HfRb₂Se₃ (C2/c, monoclinic), start: PBE
functional: G0W0@PBE
minimum direct bandgap E_g,dir (PBE+G0W0): 2.95 eV
difference between the minimum direct gap and the fundamental gap in G0W0 on top of PBE: 0.00 eV

demicheleite-(Br) (BiSBr), start: PBE
functional: G0W0@PBE
minimum direct bandgap E_g,dir (PBE+G0W0): 2.81 eV
difference between the minimum direct gap and the fundamental gap in G0W0 on top of PBE: 0.16 eV
expt.: BiSBr (Pnma): smallest direct gap = 1.97 eV (nanostructure, diffuse reflectance)